[EAM (force field)] CoAl2 (P-3m1, trigonal) (remark: doubtful: it relaxed to a cell whose proportions differ from the given one's by over 8%): bulk elastic modulus = 93 GPa
[PBE] Pb2SnTiO6 (P4/mmm, tetragonal), under an applied pressure of 12 GPa: calculated Eg (direct) = 1.699 eV
[MACE-MPA-0 (machine-learned potential)] MnZnTe2 (R-3m, rhombohedral): E_form = -0.18 eV per atom
[RPBE] lithium scandate (LiScO2) (P4_12_12, tetragonal): volume per atom = 13.8 Å3/atom
[PET-OMAD-S (machine-learned potential)] Ag2InGaTe4 (Fmm2, orthorhombic): shear modulus (VRH average) = 17.66 GPa, polycrystalline Young's modulus (Hill) = 46.90 GPa, Hill-averaged Poisson ratio = 0.328, polycrystalline longitudinal elastic wave velocity vl = 3.394 km s⁻¹, transverse sound velocity vt of the polycrystalline aggregate = 1.718 km s⁻¹, Debye temperature from elastic constants = 181.3 K
[HSE06] InSbSeTe2, 2D sheet, in the BiSbSeTe2 lattice: calculated Eg (direct) = 1.406 eV
[PBE+D3(BJ)] InGa2N3 (I-4m2, tetragonal): lowest optical phonon frequency at Γ (imaginary shown as negative) = 117.7 cm-1
[PET-OMat-S (machine-learned potential)] SnReS3Se (P3m1) (remark: doubtful: it includes the strain energy of another functional's geometry): E_form = -0.16 eV per atom
[LDA] W4SeTe7 (Pm), +2.25% shear strain between [001] and [010]: DOS within ~0.4 eV of EF = 0.292 states/eV per atom
[PET-OMat-S (machine-learned potential)] TiNi2Ag (Fm-3m, cubic): volume per atom = 13.6 Å3/atom
[PBEsol] HfZrW2Re2 (Imm2, orthorhombic): E_form = -0.27 eV per atom
[PBE+U] K3Mn2SbO6 (C2/m, monoclinic): E_form = -1.95 eV per atom
[r2SCAN] SnGe3Te4 (C2/m, monoclinic): calculated band gap Eg = 0.18 eV
[PBE] Co2NiCu3 (P-3m1, trigonal): total magnetic moment per atom = 0.64 μ_B/atom
[PET-OMat-S (machine-learned potential)] FeCoPt (I4mm, tetragonal): shear modulus (VRH average) = 39.79 GPa, polycrystalline Young's modulus (Hill) = 111.3 GPa, stiffness matrix element C11 = 266.5 GPa, stiffness matrix element C12 = 94.21 GPa, stiffness matrix element C13 = 184.7 GPa, stiffness matrix element C33 = 202.4 GPa
[HSE06@PBE] AuBiCl4 (Cmmm, orthorhombic), under an applied pressure of 6 GPa: calculated band gap Eg = 1.93 eV
[r2SCAN] rutile vanadium dioxide: DOS within ~0.2 eV of EF = 0.460 states/eV per atom, electron spin polarization in an energy window around EF = 100 %, max. atomic spin moment ms = 1.127 μB
[r2SCAN+rVV10] silicon carbide (SiC) (P6_3/mmc, hexagonal), under an applied pressure of 4 GPa: lowest optical phonon frequency at Γ (imaginary shown as negative) = 31.80 cm-1
[PBE+D3] Sr3Cd (Fm-3m, cubic): DOS within ~0.2 eV of EF = 0.933 states/eV per atom, mean Fermi velocity ⟨vF⟩ = 2.892 10⁵ m/s
[PBE] In2AlGaSe6 (P1, triclinic) (remark: doubtful): hole effective mass (harmonic mean over directions) = 0.440 m0
[PBE+U] LiCo2OF3 (R3m): max. atomic spin moment ms = 2.730 μB
[optB88-vdW] NaCl-type copper(I) bromide: volume per atom = 20.1 Å3/atom [lab value: CuBr (F-43m): volume 23.03 Å³/atom (diffraction)]
[r2SCAN] indium monotelluride (InTe) (Fm-3m, cubic): DOS within ~0.2 eV of EF = 0.469 states/eV per atom, mean Fermi velocity ⟨vF⟩ = 9.667 10⁵ m/s
[PBE] CsAg3O2 (P-3m1, trigonal), +1.6% (0001) biaxial strain, out-of-plane dimension fixed: calculated Eg (direct) = 1.462 eV